Relaxed structures from a DFT study of interstitial Pt in SiO2 (P3221)

They can include metastable forms and reference structures, such as a clean host or a free molecule. Learned potentials proposed many of the starting structures, and made any amorphous part.

A periodic cell (O108PtSi54, charge -1, atomic moments summing to 0.8 μB), relaxed in r2SCAN with forces of up to 0.11 eV/Å left:
163
Lattice="7.3794 -4.2605 -10.8317 0 8.521 -10.8317 7.3794 4.2605 10.8317" pbc="T T T"
O 8.94 5.514 -17.715
O 5.664 3.641 -16.892
Si 6.228 2.276 -16.256
O 7.686 2.488 -15.607
O 7.601 5.539 -15.525
Si 6.354 6.075 -14.566
Si 11.095 6.253 -14.453
Si 8.695 2.03 -14.434
O 5.725 4.704 -13.905
O 8.197 0.636 -13.782
O 10.642 4.878 -13.746
O 7.34 6.902 -13.538
O 8.753 3.135 -13.258
O 11.182 7.412 -13.33
Si 4.792 4.235 -12.68
Si 7.231 0.029 -12.635
Si 9.689 4.271 -12.59
O 3.809 5.361 -12.053
O 6.279 1.174 -12.018
O 8.783 5.387 -11.9
O 5.711 3.67 -11.464
O 13.056 7.899 -11.504
O 8.138 -0.578 -11.438
O 10.628 3.641 -11.434
O 3.011 7.894 -11.392
O 8.131 7.972 -11.412
Si 3.77 6.523 -10.909
Si 8.646 -1.977 -10.812
Si 6.234 2.281 -10.838
Si 11.148 2.258 -10.809
Si 8.66 6.583 -10.824
O 7.702 2.467 -10.199
O 10.132 6.827 -10.185
O 5.161 6.761 -10.13
O 2.761 5.921 -9.77
O 5.239 1.777 -9.664
O 7.672 6.048 -9.651
O 12.588 6.016 -9.705
O 7.664 -2.481 -9.637
O 10.151 1.731 -9.646
Si 1.339 6.233 -9.1
Si 11.131 6.263 -9.058
Si 6.194 -2.247 -9.019
Si 3.776 2.007 -9.029
Si 8.685 1.976 -9.012
Si 6.21 6.265 -9.016
O 10.598 4.865 -8.453
O 3.449 9.054 -8.501
O 5.718 4.87 -8.367
O 8.137 9.168 -8.4
O 13.033 9.159 -8.377
O 8.158 0.609 -8.343
O 1.474 7.374 -7.962
O 6.236 -1.107 -7.881
O 3.827 3.121 -7.86
O 8.739 3.116 -7.867
O 11.212 7.339 -7.858
O 6.29 7.371 -7.839
Si 2.433 8.519 -7.362
Si 9.693 4.265 -7.26
Si 7.202 -0.015 -7.19
Si 4.763 4.266 -7.217
Si 7.224 8.529 -7.23
Si 12.103 8.517 -7.219
O 11.212 1.125 -6.6
O 3.824 5.416 -6.585
O 8.782 5.422 -6.604
O 13.694 5.431 -6.604
O 11.101 9.627 -6.604
O 6.267 9.656 -6.589
O 6.286 1.145 -6.549
O 0.799 3.665 -6.071
O 10.662 3.653 -6.123
O 3.261 7.93 -6.102
O 8.182 7.924 -6.071
O 8.098 -0.693 -6.036
O 3.362 -0.587 -6.036
O 5.679 3.647 -6.043
Si 8.658 -2.136 -5.549
Si 11.154 2.271 -5.453
Si 3.823 -2.021 -5.44
Si 1.325 2.299 -5.398
Si 6.213 2.271 -5.392
Si 8.706 6.535 -5.437
Si 3.771 6.554 -5.437
O 5.349 -1.949 -4.968
O 10.051 -1.853 -4.772
O 7.669 2.541 -4.767
O 12.614 2.506 -4.805
O 5.238 6.79 -4.808
O 10.155 6.771 -4.772
O 2.754 2.585 -4.711
O 10.146 1.827 -4.283
O 7.69 6.021 -4.289
O 12.611 5.999 -4.271
O 2.777 6.08 -4.254
O 5.183 10.29 -4.27
O 5.186 1.78 -4.245
O 10.183 10.358 -4.238
Si 3.756 2.042 -3.563
Si 8.685 2.02 -3.612
Si 13.603 2.022 -3.624
Si 11.16 6.242 -3.616
Si 6.235 6.274 -3.646
Si 8.696 10.533 -3.639
O 8.229 0.633 -3.005
O 13.077 0.646 -2.972
O 10.639 4.848 -3.001
O 5.683 4.903 -3.007
O 8.211 9.144 -2.976
O 3.129 0.687 -2.919
O 13.682 3.15 -2.467
O 8.752 3.153 -2.458
O 6.325 7.389 -2.481
O 8.666 11.675 -2.494
O 3.881 3.118 -2.37
O 11.217 7.314 -2.412
Pt 5.139 -0.849 -2.313
Si 7.227 -0.053 -1.886
Si 2.167 0.03 -1.78
Si 12.121 0.014 -1.83
Si 4.804 4.307 -1.788
Si 9.697 4.274 -1.82
Si 7.251 8.533 -1.827
O 1.231 1.186 -1.173
O 11.196 1.159 -1.174
O 6.629 1.399 -1.239
O 3.83 5.435 -1.173
O 8.78 5.445 -1.193
O 6.296 9.671 -1.204
O 10.619 3.662 -0.64
O 5.777 3.795 -0.612
O 8.167 7.925 -0.644
Si 11.132 2.272 -0.006
Si 6.364 2.39 -0.039
Si 8.703 6.542 -0.012
Si 6.214 10.782 -0.031
O 2.756 2.442 0.611
O 12.602 2.502 0.617
O 10.16 6.765 0.635
O 7.672 11.016 0.611
O 5.231 6.756 0.654
O 7.727 2.709 0.771
O 5.289 1.811 1.032
O 10.15 1.779 1.177
O 7.705 6.039 1.155
Si 3.848 1.973 1.716
Si 6.248 6.262 1.805
Si 8.71 2.043 1.857
O 10.64 4.879 2.441
O 8.17 9.139 2.418
O 5.743 4.881 2.458
O 3.885 3.091 2.894
O 6.31 7.383 2.969
O 8.838 3.084 3.088
Si 4.775 4.246 3.584
Si 7.243 8.54 3.594
Si 9.764 4.269 3.656
O 8.835 5.421 4.296
O 5.694 3.639 4.766
Si 6.201 2.251 5.407
O 7.676 2.46 6.026
O 7.685 6.041 6.573

A periodic cell (O48PtSi24, charge +2), relaxed in HSE06:
73
Lattice="-4.9196 -8.521 0 -9.8392 0 0 0 0 -10.8317" pbc="T T T"
Si -5.967 -2.032 -10.826
O -11.844 -6.032 -10.281
O -9.4 -1.973 -10.281
O -6.978 -5.989 -10.236
O -4.5 -1.772 -10.233
Pt -9.191 -0.002 -9.931
O -9.42 -6.76 -9.628
O -4.48 -6.552 -9.58
O -6.926 -2.496 -9.584
O -2.057 -2.547 -9.63
Si -10.887 -6.495 -9.036
Si -6.076 -6.362 -8.975
Si -8.392 -2.395 -8.994
Si -3.529 -2.226 -9.021
O -11.484 -7.845 -8.376
O -6.487 -7.771 -8.337
O -4.08 -3.569 -8.339
O -8.9 -3.66 -8.218
O -8.605 -0.967 -8.115
O -10.889 -5.328 -7.935
O -6.016 -5.23 -7.874
O -3.44 -1.051 -7.938
Si -12.493 -8.423 -7.264
Si -7.47 -8.448 -7.218
Si -5.039 -4.149 -7.179
Si -9.987 -4.258 -7.144
O -13.464 -7.299 -6.678
O -8.452 -7.336 -6.609
O -10.9 -3.057 -6.612
O -6.006 -3.035 -6.558
O -6.794 -0.648 -6.101
O -1.627 -0.561 -6.068
O -4.149 -4.825 -6.029
O -9.171 -4.921 -5.936
Si -8.593 -6.315 -5.366
Si -3.659 -6.237 -5.44
Si -1.17 -1.965 -5.422
Si -6.131 -1.94 -5.388
O -12.021 -6.077 -4.827
O -4.685 -1.605 -4.772
O -7.155 -6.056 -4.701
O -9.569 -1.761 -4.734
O -9.609 -6.925 -4.264
O -4.652 -6.772 -4.295
O -2.232 -2.475 -4.329
O -7.095 -2.448 -4.204
Si -3.671 -2.213 -3.667
Si -11.053 -6.584 -3.645
Si -6.092 -6.563 -3.607
Si -8.573 -2.291 -3.589
O -4.247 -3.607 -3.094
O -6.544 -7.966 -2.957
O -9.053 -3.704 -2.996
O -11.712 -7.873 -2.926
O -10.923 -5.483 -2.481
O -5.982 -5.467 -2.421
O -8.541 -1.226 -2.354
O -3.534 -1.189 -2.426
Si -9.954 -4.375 -1.852
Si -5.067 -4.267 -1.888
Si -7.572 -0.102 -1.765
Si -2.555 -0.079 -1.811
O -10.93 -3.287 -1.166
O -8.367 -7.474 -1.098
O -5.97 -3.196 -1.099
O -13.525 -7.559 -0.915
O -3.983 -4.866 -0.811
O -9.008 -4.958 -0.685
O -1.578 -0.754 -0.686
O -6.564 -0.68 -0.652
Si -10.996 -2.164 -0.057
Si -8.452 -6.304 -0.009
Si -13.312 -6.131 -0.037

A periodic cell (O48PtSi24, charge +2), relaxed in DD-RSH-CAM:
73
Lattice="-4.9196 -8.521 0 -9.8392 0 0 0 0 -10.8317" pbc="T T T"
Si -8.463 -6.349 -10.831
Si -5.998 -2.05 -10.811
O -11.902 -6.033 -10.255
O -7.041 -6 -10.171
O -9.457 -1.961 -10.219
O -4.567 -1.769 -10.186
Pt -9.297 -0.003 -9.932
O -9.487 -6.76 -9.675
O -2.121 -2.533 -9.694
O -4.536 -6.565 -9.643
O -6.982 -2.494 -9.608
Si -10.918 -6.476 -9.052
Si -6.073 -6.315 -8.972
Si -8.412 -2.37 -8.977
Si -3.541 -2.179 -9.032
O -11.523 -7.788 -8.371
O -6.427 -7.696 -8.279
O -4.049 -3.471 -8.268
O -8.915 -3.612 -8.192
O -8.552 -0.953 -8.13
O -10.853 -5.308 -7.98
O -3.369 -0.97 -8.027
O -5.948 -5.157 -7.939
Si -12.476 -8.435 -7.27
Si -7.413 -8.439 -7.228
Si -9.969 -4.276 -7.155
Si -4.992 -4.131 -7.172
O -13.433 -7.354 -6.629
O -8.379 -7.377 -6.564
O -10.875 -3.122 -6.563
O -5.946 -3.075 -6.484
O -6.749 -0.692 -6.169
O -4.118 -4.885 -6.088
O -1.591 -0.634 -6.14
O -9.153 -4.986 -6
Si -8.609 -6.346 -5.37
Si -3.679 -6.269 -5.443
Si -1.192 -2.005 -5.431
Si -6.143 -1.947 -5.384
O -12.088 -6.115 -4.77
O -9.647 -1.79 -4.679
O -4.752 -1.597 -4.7
O -7.234 -6.072 -4.629
O -4.729 -6.74 -4.351
O -2.312 -2.458 -4.4
O -9.675 -6.931 -4.334
O -7.165 -2.41 -4.26
Si -3.688 -2.183 -3.661
Si -11.064 -6.578 -3.647
Si -6.113 -6.523 -3.598
Si -8.595 -2.258 -3.586
O -4.231 -3.542 -3.031
O -6.509 -7.893 -2.887
O -11.667 -7.832 -2.859
O -9.027 -3.643 -2.94
O -10.865 -5.445 -2.551
O -5.958 -5.403 -2.469
O -3.461 -1.15 -2.468
O -8.513 -1.17 -2.403
Si -9.91 -4.393 -1.86
Si -5.05 -4.251 -1.877
Si -7.556 -0.091 -1.76
Si -2.496 -0.087 -1.802
O -10.864 -3.363 -1.098
O -5.933 -3.217 -1.052
O -8.294 -7.555 -1.008
O -13.472 -7.573 -0.901
O -8.974 -5.056 -0.758
O -3.998 -4.915 -0.838
O -1.514 -0.828 -0.745
O -6.604 -0.738 -0.659
Si -13.331 -6.156 -0.053
Si -10.992 -2.211 -0.059
